Computed values

At the rVV10 level, monoclinic VCoP2S6 (No. 5) shows a volume of 19 Å³/atom.
At the PET-OMAD-S (machine-learned potential) level, Na2CO3 (P63/mmc) (+3% biaxial strain in the (0001) plane) shows a volume of 13 Å³/atom. As measured, unstrained Na2CO3 (C2/m) has a volume of 11.56 Å³/atom (295 K, diffraction).
At the PBE level, orthorhombic zirconium titanium niobium nitride ZrTiNbN3 (No. 44) (ε_biax = +1.6% in the (001) plane) shows a longest distance from N to its first shell of neighbours of 2.273 Å and a strain normal to the (001) plane of -1.270 %.
At the PBE level, orthorhombic intermetallic CoPtPdNi (No. 47) shows a lattice constant a of 3.636 Å, a lattice constant b of 3.819 Å, a lattice constant c of 3.858 Å, a density of 12.99 g/cm³ and a mean distance to the nearest neighbour of 2.637 Å.